Within GFN1-xTB (tight binding), B8P6SbAs (Amm2) (-2.4% uniaxial strain along [001]) is found to have a mean atomic volume of 12 Å3/atom.

ZnCdLa2P2O2 (P-4m2) was studied in BEEF-vdW, where its ΔEf equals -1.9 eV per atom.

SiSn (I-4) (-0.8% biaxial strain in the (001) plane) was studied in DFT-PBEsol, where its hole effective mass mh* harmonically averaged over directions equals 0.104 m_0, its strain-induced change in total energy equals 1.146 meV atom⁻¹ and its mean in-plane stress σ∥ (positive = tensile) equals -0.861 GPa.

Sc2NiAl4Ge2 (I4/mmm) was studied in MS-B86bl (remark: doubtful: it includes the strain energy of another functional's geometry), where its ΔEf equals -0.6 eV per atom.

Experimentally, unstrained TiO2 (I41/amd) has a volume of 11.35 Å³/atom (298 K, diffraction). anatase TiO2 (I41/amd) (-0.5% uniaxial strain along [100]) was studied in rigid-ion Morse (force field), where its mean atomic volume equals 11 Å3/atom.

Within DFT-HSE06, Mn5Ta4Ti (P4/mmm) is found to have a mean atomic volume of 14 Å3/atom.

Co7Al (Fm-3m) was studied in MEAM (force field) (remark: without LO-TO splitting), where its ω_max(Γ) equals 311 cm^-1.

Ti8SiC3 (R-3m) was studied in AM05, where its optical reflectance for 589 nm light equals 47.70 %, its refractive index n (λ = 589 nm) equals 2.879, its imaginary refractive index (589 nm) equals 2.640, its refractive index n (λ = 193 nm) equals 1.123 and its imaginary refractive index (193 nm) equals 2.323.